Simulation summary

Compound, Symmetry, Functional, Volume per atom [Å^3/atom], lab value
rock-salt CdTe, Fm-3m, PET-OMat-S (machine-learned potential), 28.9, CdTe (F-43m): volume = 34.01 Å³/atom (diffraction)